[GGA-PBEsol] ordered Sr₀.₅Ca₀.₅Mg₂ in P6₃mc: a-axis length = 6.309 angstrom, c = 10.10 angstrom, D_calc = 2.146 g cm⁻³, average nearest-neighbour interatomic distance = 3.286 angstrom, minimum distance from Mg to its nearest neighbors = 3.117 angstrom, longest Mg–X distance (X = first-shell neighbor) = 3.192 angstrom
[GGA-PBEsol] Hf4Co7Ge6 in Im-3m: mean atomic volume = 14 A^3/atom
[GGA-PBEsol] ordered Hf₀.₆₂₅Zr₀.₃₇₅N in Cm: minimum distance from Zr to its nearest neighbors = 2.267 angstrom, longest Zr–X distance (X = first-shell neighbor) = 2.300 angstrom
[GGA-PBEsol] nickel(II) oxide in R3̄m: Hill shear modulus = 77.06 GPa, VRH-averaged elastic modulus E = 207.4 GPa, elastic stiffness constant C11 = 325.1 GPa, elastic stiffness constant C12 = 166.6 GPa, elastic stiffness constant C13 = 186.7 GPa, elastic stiffness constant C33 = 288.8 GPa; vs observed: shear modulus 90.5 GPa (trigonal, single crystal, 296 K, Hill average from single-crystal constants, ultrasonic pulse), Young's modulus 231.9 GPa (single crystal, 298 K, Voigt-Reuss-Hill average of measured pseudocubic elastic constants)
[GGA-PBE] ordered WSe₁.₅S₀.₅, two-dimensional structure: computed minimum direct band gap = 1.591 eV
[r²SCAN] Ba2ScTaO6 in Pmm2, -1.5% uniaxial strain along [100]: energy relative to the unstrained structure = 3.045 meV/atom, uniaxial normal stress (compression negative) = -4.456 GPa
[GGA-PBEsol] Ge₇Si₅ in P3m1 (remark: doubtful: the gap is so narrow that the bands may be crossed or inverted): computed Eg = 0.1 eV
[PBE+SOC] cubic hafnia in Fm3̄m, under an applied pressure of 3 GPa: mean atomic volume = 11 A^3/atom; vs observed: HfO2 (Fm-3m) at ambient pressure: volume 11.15 Å³/atom (diffraction)
[GGA-PBEsol] Ru₂Pb₃ in P4̄c2: D_calc = 13.29 g cm⁻³, average nearest-neighbour interatomic distance = 2.662 angstrom, a-axis length = 6.336 angstrom, c = 10.26 angstrom, mean radius of the first coordination shell around the lead site = 2.714 angstrom
[rev-vdW-DF2] Mg3HgTe4 in R3m: mean atomic volume = 34 A^3/atom
[GGA-PBE] W3S4Se2, sheet (remark: doubtful): IP = 5.2 eV
[GGA-PBEsol] InSi2VO8 in I-4m2: a-axis length = 6.404 angstrom, c = 5.941 angstrom, D_calc = 4.770 g cm⁻³, average nearest-neighbour interatomic distance = 1.703 angstrom
[GGA-PBEsol] RbKCuBr₄ in I4̄m2 (remark: without LO-TO splitting): highest phonon wavenumber at q = 0 (without LO–TO splitting) = 228 cm^-1
[revPBE] ordered Cd₀.₅Zn₀.₅Se₀.₇₅Te₀.₂₅ in Pmm2 (remark: doubtful: it includes the strain energy of another functional's geometry): enthalpy of formation = -0.6 eV per atom
[vdW-DF] MgI2 in R-3m, -1.6% biaxial strain in the (0001) plane (remark: without LO-TO splitting): highest phonon wavenumber at q = 0 (without LO–TO splitting) = 280 cm^-1
[mBJ] Sc₃InO₆ in R3 (remark: doubtful): harmonic mean of the directional hole effective masses = 2.671 m_e
[HSE06@PBE] BeCdSi2P4 in I-4, at 16 GPa: computed minimum direct band gap = 1.821 eV
[GGA-PBE] ordered Hg₀.₅Zn₀.₅Ga₂S₄ in C2: mean atomic volume = 22 A^3/atom
[r²SCAN] cuprite (copper(I) oxide): electron effective mass m* = 0.92 m_e; vs observed: electron mass 1 m_e (cuprite, single crystal, 1.2 K, magneto-absorption up to 32 T with exciton level fit)
[PET-OMat-S (machine-learned potential)] BaSrTi2O6 in Fm-3m, +1.5% biaxial strain in the (001) plane: mean atomic volume = 13 A^3/atom
[GGA-PBEsol] LaNi₂Ge₂ in I4/mmm: D_calc = 7.900 g cm⁻³, average nearest-neighbour interatomic distance = 2.533 angstrom, a-axis length = 4.157 angstrom, c = 9.769 angstrom, La-site bond length averaged over the 16 nearest neighbours = 3.213 angstrom; vs observed: a = 4.187, c = 9.918 Å (CeAl2Ga2 type)
[MACE-MPA-0 (machine-learned potential)] potassium niobate in Pm3̄m, +2% equibiaxial strain in (001): minimum optical phonon frequency ω_min at the Γ point (imaginary modes negative) = -304.1 cm^-1
[rigid-ion Morse (force field)] LiScO2 in P41212: minimum optical phonon frequency ω_min at the Γ point (imaginary modes negative) = 45.87 cm^-1
[r²SCAN] ordered GaSe₀.₅S₀.₅, two-dimensional structure (remark: doubtful): IP = 6.1 eV
[GGA-PBE] SrCaHf2O6 in Cmmm: computed Eg = 3.7 eV
[GGA-PBEsol] Zr₂MoCN₂ in P3m1: mean atomic volume = 11 A^3/atom
[PBE+U] SrPbZrTiO₆ in Pmm2: computed minimum direct band gap = 3.152 eV
[r²SCAN] W2TiRuO8 in P2/m, +2% biaxial strain in the (001) plane: DOS within ~0.4 eV of EF = 0.432 states/eV per atom
[PET-OMat-S (machine-learned potential)] V₂Co₃Cu₃ in C2/m, [001] axis strained by -4.5%, remaining dimensions unchanged: energy relative to the unstrained structure = 19.09 meV/atom, uniaxial normal stress (compression negative) = -12.35 GPa
[r²SCAN] Ag₂CuSn in P2₁/m, -2.25% equibiaxial strain in (010): DOS within ~0.2 eV of EF = 0.244 states/eV per atom, energy relative to the unstrained structure = 7.036 meV/atom, half-trace of the in-plane stress tensor (compression negative) = -2.804 GPa
[r²SCAN] HfNbCN in R3m, -0.5% uniaxial strain along [0001]: DOS within ~0.2 eV of EF = 0.324 states/eV per atom, average Fermi velocity = 6.726 10⁵ m/s
[GFN1-xTB (tight binding)] α-titanium monoxide in C2/m, +1% equibiaxial strain in (001) (remark: doubtful: it relaxed to a cell whose proportions differ from the given one's by over 8%): DOS within ~0.2 eV of EF = 1.292 states/eV per atom, energy relative to the unstrained structure = 1.522 meV/atom, half-trace of the in-plane stress tensor (compression negative) = 1.901 GPa